CdHg2Te3 in Cmc2_1, No. 36 by DFT (PBEsol) => v_t (polycrystal) 1.371 km/s, elastic Debye temperature θ_D 141.1 K
WCrB(100) surface in Immm, No. 71, 4.6 Å thick by HISS (remark: doubtful: it includes the strain energy of another functional's geometry) => surface energy σ 4.59 J m⁻²
Sc2CoNiGa10 in P4/mmm, No. 123, neutral Sc-on-Ga antisite defect (Sc_Ga) (next to 2 Co, 7 Ga and 2 Sc), 28-atom cell, μ_i = μ_i(pure element) by MS1 (remark: doubtful: it includes the strain energy of another functional's geometry) => formation energy 0.19 eV
Ag2Al2SSe3 in C2, No. 5 by SCAN (remark: doubtful: it includes the strain energy of another functional's geometry) => formation energy from the elements -0.76 eV/atom
pentatitanium trisilicide in P6_3/mcm, No. 193, Nb incorporated on the Ti sublattice (Nb_Ti) (8-fold site), substituted fraction x = 1/20 by DFT (PBEsol) => near-Fermi-level density of states (DOS, window half-width ≈ 0.4 eV) 0.696 states/eV per atom
Y5Pd4Ga in P4/mmm, No. 123 by SG4 => near-Fermi-level density of states (DOS, window half-width ≈ 0.4 eV) 0.614 states/eV per atom
Co2AgAl3(110) surface in P4/mmm, No. 123, 8.0 Å thick by r2SCAN meta-GGA (remark: doubtful: it includes the strain energy of another functional's geometry) => surface energy σ 1.85 J m⁻²
SrRhF6 in R-3m, (11-20) surface, 10.8 Å film by HISS => calculated E_g 2.60 eV
TaMo15 in Pm-3m, No. 221, Nb incorporated on the Mo sublattice (Nb_Mo) (site 2 of 4), substituted fraction x = 1/30 by SevenNet-0 (machine-learned potential) => substitution energy -0.62 eV
Nb8Ir(100) surface in I4/mmm, No. 139, 4.8 Å thick by MS1 => near-Fermi-level density of states (DOS, window half-width ≈ 0.2 eV) 1.053 states/eV per atom
BaCu3InS4 in Ama2, No. 40, Ge incorporated on the In sublattice (Ge_In), substituted fraction x = 1/4 by HSE06 hybrid DFT => calculated largest E_g near the Fermi energy 1.106 eV, calculated E_gap (HOMO-LUMO) 0.000 eV [expt.: undoped BaCu3InS4 (Ama2): band gap = 2.02 eV (UV-vis diffuse reflectance)]
Sr2Cu3O5(100) surface in Cmmm, No. 65, 7.8 Å thick by BLYP => work function Φ 3.83 eV
BaSr4Ca(110) surface in P4/mmm, No. 123, 10.0 Å thick by r2SCAN meta-GGA (remark: doubtful: the cells may differ in a second way, such as a distortion that only some of them made, so their differences needn't come from the stated change) => work function Φ 2.53 eV
Li4SrAs2 in R-3m, No. 166 by r2SCAN meta-GGA => mean atomic volume 19.2 Å^3/atom
K3Cu2O4 in Cmcm, No. 63, neutral K vacancy (V_K) (6-fold site), supercell size: 36 atoms by HISS (remark: doubtful) => calculated largest E_g near the Fermi energy 2.404 eV
Co4P4Te3Se in Pc, No. 7 by r2SCAN meta-GGA => electron effective mass m* 1.29 m0
RuPtNiAl3 in P4mm, No. 99, Zn incorporated on the Pt sublattice (Zn_Pt), substituted fraction x = 1/4 by HSE06 hybrid DFT => substitution energy 2.33 eV
Sr2PdIn2Sn4 in I4/mmm, Ba substituting for Sr, 1 in 8 by r2SCAN meta-GGA => cell length a 7.087 angstrom, lattice parameter c 9.844 angstrom, average distance from the dopant site to its 12 nearest neighbors 3.587 angstrom, volume change per atom 0.565 %
SnGaF5 in C2/c, No. 15, Bi incorporated on the Sn sublattice (Bi_Sn), substituted fraction x = 1/4 by DFT-LDA (remark: doubtful: it includes the strain energy of another functional's geometry) => substitution energy 1.42 eV
Sn4SO7 in R3, No. 146 by SevenNet-0 (machine-learned potential) => G_VRH 22.70 GPa, polycrystalline Young's modulus (Hill) 64.82 GPa, maximum phonon frequency at Γ (simulation cell) 574.6 cm^-1, excess enthalpy over a mechanical mixture of Pa-3 SnO2 and Pa-3 SnS2 122.4 meV atom⁻¹, Poisson's ratio ν_H in the Hill approximation 0.428, longitudinal acoustic velocity (polycrystalline average) 5.132 km/s
Ti2Nb2CN3 in P4mm, No. 99, neutral Nb vacancy (V_Nb) (next to 4 C and 2 N), supercell size: 32 atoms by optB86b-vdW => near-Fermi-level density of states (DOS, window half-width ≈ 0.4 eV) 0.430 states/eV per atom
SrAu2Al2 in P4/nmm, No. 129, neutral Sr vacancy (V_Sr), 40-atom cell, μ_i = μ_i(pure element) by PET-OMAD-S (machine-learned potential) => formation energy 3.10 eV
CaOCl in C2/m, No. 12, 2D form, 3-layer by vdW-DF-C09 => VBM depth below vacuum 7.35 eV
K2LiGaAs2(110) surface in Cmce, No. 64, 4.8 Å thick by DFT (PBEsol) => calculated minimum vertical band gap 1.048 eV